First-principles data

HfSb [Pm-3m]; DFT-r2SCAN; volume: 22 Å³/atom
GeSiW [P3₂12, #153], under uniaxial strain of +1.5% in the [0001] direction; DFT-r2SCAN (remark: without LO-TO splitting); highest optical phonon frequency at Γ: 347 1/cm
HfNiZn5 [P4/mmm]; DFT-PBE; volume: 16 Å³/atom
Na₂NbO₆Ta [R3, #146]; MACE-MPA-0+D3(BJ) (machine-learned potential); formation energy per atom: -2.7 eV per atom
CdZn3Te4 [P-43m]; Stillinger-Weber (force field); volume: 30 Å³/atom
SSeZn₂ [P3m1, #156], under biaxial strain of -1% in the (0001) plane; DFT-PBE; strain energy Es: 2.123 meV per atom; mean in-plane stress σ∥ (positive = tensile): -1.332 GPa
orthorhombic OsB2 [Pmmn]; DFT-PBEsol; near-Fermi-level density of states (DOS, window half-width ≈ 0.4 eV): 0.221 states/eV per atom
O₂SnSr [P2₁/m, #11]; PW91; theoretical minimum vertical band gap: 1.984 eV
Mg2Hg3Zn3S8 [P3m1], +1% biaxial strain in the (0001) plane; GLLB-SC; theoretical E_gap: 1.3 eV
Cu [Fm-3m]; GFN1-xTB (tight binding); G_Hill: 20.13 GPa; Hill-averaged Young's modulus: 55.27 GPa; second-order elastic constant C11: 89.14 GPa; second-order elastic constant C12: 63.76 GPa; second-order elastic constant C44: 27.44 GPa [observed: shear modulus = 44 GPa (fcc), Young's modulus = 117 GPa (fcc), C11 = 166.1 GPa (fcc, single crystal, 298 K, adiabatic), C12 = 122 GPa, C44 = 75.4 GPa (at room temperature, by averaging published measurements, on single crystals)]
Ga₈GdRu₄ [I4/mmm, #139]; PET-OMat-S (machine-learned potential); formation energy per atom: -0.3 eV per atom
TaTiN2 [P-6]; DFT-PBE; volume: 11 Å³/atom
AlGe₄InN₂ [P6̄m2, #187]; DFT-r2SCAN; volume: 18 Å³/atom
BiBr₆V, ultrathin sheet, uniaxially strained by +1% along a shortest lattice vector; DFT-PBE; magnetization M: 0.2 Bohr magnetons per atom
AlGaTe₂, ultrathin sheet, under an in-plane biaxial strain of -1.6%; DFT-PBEsol; strain energy Es: 4.730 meV per atom; average in-plane stress σ2D (+ tensile, − compressive): -1.302 N/m
AsGa₂Sb [F4̄3m, #216]; DFT-HSE06; theoretical minimum vertical band gap: 0.169 eV [observed: GaAs0.5Sb0.5 (alloy, F-43m): band gap = 0.81 eV]
MgO₄Zn₃ [P3m1, #156], under biaxial strain of +1.2% in the (112̄0) plane; PBEsol+U; theoretical minimum vertical band gap: 1.607 eV [observed: Mg0.25Zn0.75O (alloy, wurtzite, P63mc): band gap = 3.8 eV (film, 300 K, optical absorption)]
ReRuV₂ [Fm3̄m, #225]; vdW-DF-C09 (remark: without LO-TO splitting); highest optical phonon frequency at Γ: 258 1/cm
nickel selenide, ultrathin sheet; DFT (LDA); near-Fermi-level density of states (DOS, window half-width ≈ 0.2 eV): 1.393 states/eV per atom; DOS spin polarization near EF: -22.15 %; largest atomic spin magnetic moment: 0.468 μ_B
Bi2Te3 [R-3m], +1.6% biaxial strain in the (0001) plane, other dimensions held; DFT (LDA); lowest q = 0 optical phonon frequency ν_opt (minus sign if imaginary): 41.19 1/cm
CLYC [P4/mmm, #123], P4/mmm ordered phase, 33% dissimilar pairs; DFT-r2SCAN; theoretical density: 3.119 g/cm3; nearest-neighbor distance averaged over all atoms: 2.781 Å [observed: Cs2LiYCl6 (Fm-3m): density = 3.31 g/cm³]
AlGa3Bi4 [P-43m]; DFT-PBEsol; volume: 32 Å³/atom
zinc-blende ZnSe [F-43m], +0.5% biaxial strain in the (001) plane; DFT-PBE; strain energy Es: 0.177 meV per atom
Ag₂Co₃Ru [Pmmm, #47], with the lattice vectors of RuCo₃Ni₂; MS2; near-Fermi-level density of states (DOS, window half-width ≈ 0.2 eV): 0.704 states/eV per atom; DOS spin polarization near EF: -29.76 %; largest atomic spin magnetic moment: 1.765 μ_B